With r²SCAN, we obtain for tetragonal La<sub>2</sub>Y<sub>2</sub>Pt<sub>2</sub>O [I4/mmm] an enthalpy of formation of -1.71 eV atom⁻¹.
With GGA-PBEsol, we obtain for monoclinic Mg<sub>5</sub>HgO<sub>6</sub> [C2/m] an average high-frequency dielectric constant of 4.142 and an isotropically averaged refractive index n(λ → ∞) of 2.035.
With WC, we obtain for tetragonal Rh<sub>3</sub>PtAl<sub>4</sub> [P4/mmm] a volume per atom of 13.6 Å³ per atom.
With r²SCAN, we obtain for orthorhombic ordered Hf<sub>0.5</sub>Zr<sub>0.5</sub>O<sub>2</sub> [Pmn2<sub>1</sub>] (+1.5% uniaxial strain along [100]) a volume per atom of 10.1 Å³ per atom.
Calculations on trigonal Mo<sub>3</sub>TiC<sub>2</sub>Sn<sub>2</sub> [P3m1] with TM yield a density of states within about 0.2 eV of the Fermi energy of 0.556 states/eV per atom.
With SevenNet-0 (machine-learned potential), we obtain for cubic Pd<sub>2</sub>NiSn [Fm-3m] (remark: without LO-TO splitting) an ω<sub>max</sub>(Γ) of 150 1/cm.
Calculations on cubic YNi [Pm-3m] (on the lattice of YPt) with PBEsol+DMFT yield a maximum long-time d-shell magnetic moment in the paramagnetic phase of 0.094 μ_B, a max. d-shell μ<sub>inst</sub> of 1.014 μ_B and a quasi-particle mass in units of the bare band mass of 1.254.
Calculations on monoclinic Zn<sub>2</sub>Cd<sub>2</sub>STe<sub>3</sub> [C2] with HSEsol+SOC yield an electron effective mass of 0.12 m_e.
When YScO3 (phase not stated) is measured, the band gap is 5.8 eV (film, co-sputtered on Ge). Calculations on monoclinic yttrium scandate [P2<sub>1</sub>/m] (on the lattice of LaScO3) with HSE yield a calculated electronic band gap of 4.94 eV.
With LDA, we obtain for orthorhombic Sc<sub>4</sub>As<sub>3</sub>S [Cmmm] a density of states within about 0.2 eV of the Fermi energy of 0.235 states/eV per atom.
With GGA-PBEsol, we obtain for cubic MgAu<sub>2</sub>Al [Fm-3m] an electron-phonon coupling constant λ of 0.601 and an average distance an electron travels between collisions at room temperature of 10.91 nm.
Calculations on monoclinic Sb<sub>2</sub>N<sub>4</sub>SeS<sub>3</sub> [Cm] with r²SCAN+D3(BJ) yield a crystal density of 3.357 g/cm3, an average nearest-neighbor distance of 2.023 angstrom, a lattice parameter a of 19.83 angstrom, a unit-cell parameter b of 3.722 angstrom, a c of 6.502 angstrom and a cell angle beta (conventional cell) of 101.8 °.
With r²SCAN, we obtain for tetragonal ordered CaSe<sub>0.5</sub>Te<sub>0.5</sub> [P4/mmm] an enthalpy of formation of -2.08 eV atom⁻¹.
Calculations on monoclinic sulfur trioxide [P2<sub>1</sub>/c] with HSE06+D3(BJ) yield a calculated electronic band gap of 7.78 eV.
Calculations on orthorhombic In<sub>2</sub>B<sub>3</sub>As<sub>2</sub>Sb<sub>3</sub> [Imm2] with PET-MAD-S 1.6 (machine-learned potential) yield an enthalpy of formation of 0.23 eV atom⁻¹.
Calculations on orthorhombic ordered Ga<sub>0.2</sub>In<sub>0.8</sub>N [Imm2] with PET-OMat-S+D3(BJ) (machine-learned potential) yield a volume per atom of 14.8 Å³ per atom.
With PET-OMat-S (machine-learned potential), we obtain for Mg4S3Te [Cm] a modulus of rigidity (Hill average) of 17.42 GPa, a VRH Young's modulus of 46.64 GPa, a Hill-averaged Poisson ratio of 0.339, a longitudinal wave velocity of the polycrystalline aggregate of 5.239 km/s, a transverse sound velocity v<sub>t</sub> of the polycrystalline aggregate of 2.586 km/s and a Θ<sub>D</sub> (elastic) of 293.4 K.
With GGA-PBEsol, we obtain for HfPdSi [Pnma] an enthalpy of formation of -1.03 eV atom⁻¹.
Calculations on trigonal CsCu<sub>3</sub>O<sub>2</sub> [P-3m1] with RS-DDH yield a calculated E<sub>g</sub>^dir of 3.325 eV.
Calculations on delafossite LaCuO<sub>2</sub> [R-3m] (-2.4% biaxial strain in the (0001) plane) with HSE yield a calculated electronic band gap of 3.97 eV.
With PBEsol+D3(BJ), we obtain for monoclinic ordered In<sub>0.5</sub>Ga<sub>0.5</sub>Sb [Cm] a volume per atom of 30.4 Å³ per atom.
In experiments on unstrained NiMoO4 (C2/m), the ordered moment is 1.45 μB (for Ni, 1.5 K, neutron powder diffraction). Calculations on wolframite-type nickel molybdate (-1% biaxial strain in the (010) plane) with HSE (remark: not the ground state) yield a maximum spin magnetic moment on a single atom of 1.740 μ_B, an E<sub>strain</sub> of 1.877 meV per atom and an average in-plane normal stress (+ tensile, − compressive) of -2.896 GPa.
With HSE, we obtain for MgPtGa3 [I4mm] a volume per atom of 17.9 Å³ per atom.
With HSEsol, we obtain for tetragonal LaIrSiP [P4/nmm] a calculated electronic band gap of 0.00 eV.